| crystal | space group | system | theory | remark | result | experiment |
|---|---|---|---|---|---|---|
| Hf2 Pd1 (110) | I4/mmm, no. 139 | 9.2 Å film | PBE | doubtful: it includes the strain energy of another functional's geometry | surface energy 1.87 J/m² | - |
| cinnabar-type HgTe | - | I_Te, under +2.25% of biaxial strain in the (0001) plane, 1 in 12 | PBE | doubtful: it includes the strain energy of another functional's geometry | substitution energy -0.01 eV | - |
| Sb2S3 | R-3m | sheet, 3 layers | optB88-vdW | - | electron affinity 5.34 eV | - |
| Hf2 N8 Sn3 Zr1 | P1, no. 1 | - | LDA | - | calculated widest gap near the Fermi level 1.114 eV; calculated gap between filled and empty levels 1.114 eV | - |
| Co4 Ni1 Si10 | C2/m, no. 12 | Ga_Si (site 4 of 5), 1 in 30 | PBE | - | density of states within about 0.4 eV of the Fermi level 0.311 states/eV per atom | - |
| WGe2 | I4/mmm | (110) surface, 7.0 Å film | PET-MAD-S 1.6 (machine-learned potential) | - | surface energy 1.57 J/m² | - |
| NiAs-type SnCu (11-20) | - | 4.1 Å film | PBEsol | - | mean distance to the nearest neighbour 2.556 Å; distance between the film's outermost nuclei 2.072 Å; shortest distance between two atoms 2.494 Å | - |
| Ni2GeO4 | Fd-3m | Ga substituting for Ge, 1 in 4 | PBEsol | - | net spin moment of the cell 15 μB; largest spin moment on one atom 1.489 μB | - |
| C1 Ge7 (11-20) | P3m1, no. 156 | 3.8 Å film | PBEsol | - | calculated band gap 0.40 eV | - |
| hcp Pb (0001) | - | 14.9 Å film | PBEsol | - | work function 3.83 eV | Pb (Fm-3m): work function = 4.25 eV |
| D023 ZrAl3 | I4/mmm | neutral Zr-on-Al antisite (site 2 of 3), 32-atom cell | r²SCAN | - | density of states within about 0.4 eV of the Fermi level 0.289 states/eV per atom | - |
| Mg2GeO4 | P-3m1 | P substituting for O (site 1 of 2), 1 in 16 | SCAN | - | net spin moment of the cell 1 μB; largest spin moment on one atom 0.320 μB | - |